intermetallic Ta2VCo6Ni3 (R3m)
functional: SevenNet-0 (machine-learned potential)
E_f: -0.25 eV atom⁻¹

intermetallic NiCu3(010) (C2/m), 5.0 Å thick layer
functional: DFT-PBEsol
remark: doubtful
mean density of states in a window of roughly ±0.2 eV centred on EF: 0.560 states/eV per atom

beryllium cadmium zinc selenide BeCdZnSe3 (P3m1), (11-20)-oriented surface, 5.9 Å thick layer
functional: DFT-PBEsol
calculated direct band gap: 2.042 eV

InGaZnO4 (IGZO) (R3m), (11-20)-oriented surface, 8.2 Å thick layer
functional: r²SCAN+D3(BJ)
calculated band-gap energy: 1.91 eV
experiment: bulk InGaZnO4 (R-3m): band gap 3.27 eV (powder, optical gap)